Compound & Symmetry & experiment & Theory & Remark & Formation energy from the elements [eV atom⁻¹] \\
\hline
rutile TiO2 & P42/mnm & formation enthalpy -944.6 kJ/mol (rutile, 298 K) & DFT (PBEsol) & - & -3.11 \\
Mg4Ta2O9 & P-3 & - & SCAN & doubtful: it includes the strain energy of another functional's geometry & -2.96 \\
LiAlW2O8 & P-3m1 & - & AM05 & - & -2.31 \\
Co2Te & Cmcm & - & optB86b-vdW & doubtful: it includes the strain energy of another functional's geometry & -0.02 \\
Pt6Zn3Al2Ga & Cmmm & - & DFT (PBEsol) & - & -0.72 \\
Sr2SnSb2 & Immm & - & DFT (PBEsol) & - & -0.78 \\
NaSbTe2 & C2/c & - & DFT (PBEsol) & - & -0.42 \\
HfZr3P4 & P3m1 & - & PET-OMat-S (machine-learned potential) & - & -1.39 \\
CaHfSiO5 & C2/c & - & DFT (PBEsol) & - & -3.32 \\
Hf3Cu4SiGe & P-6 & - & r²SCAN-L & doubtful: it includes the strain energy of another functional's geometry & -0.44 \\
Y2RuNiGe4 & Amm2 & - & vdW-DF2 & - & -0.46 \\
Cu2Si2PBi3 & C2 & - & DFT (r2SCAN) & - & 0.20 \\
C2H7ClN4O4S & P-1 & - & rVV10 & - & -0.25 \\
HgSn4Se5 & R-3m & - & PET-OMat-S (machine-learned potential) & - & -0.36 \\
RbLiIrCl6 & P312 & - & DFT (LDA) & doubtful: it includes the strain energy of another functional's geometry & -1.37 \\
La3Te4 & R-3m & - & hybrid DFT (HSE06) & doubtful: it includes the strain energy of another functional's geometry & -1.74 \\
Ba2RuFeS6 & Fm-3m & - & DFT (r2SCAN) & doubtful & -1.09 \\
ordered Mg0.5Zn1.5CuO3 & P31m & - & DFT (LDA) & doubtful: it includes the strain energy of another functional's geometry & -1.53 \\
C2H6N10O2 & P-1 & formation enthalpy 425.7 kJ/mol (oxygen bomb combustion calorimetry) & r²SCAN+D3(BJ) & - & 0.04 \\
Zr5SnSi2 & I4/mcm & - & PET-OMat-S (machine-learned potential) & - & -0.76 \\
In7NSb6 & R3m & - & GAM & doubtful: it includes the strain energy of another functional's geometry & 0.18 \\
VNb5Sn2 & P-4m2 & - & DFT (r2SCAN) & - & -0.18 \\
ordered MoSe1.5Te0.5 & P-6m2 & - & rev-vdW-DF2 & - & -0.55 \\
KCa2BiO5 & Immm & - & DFT (r2SCAN) & - & -2.13 \\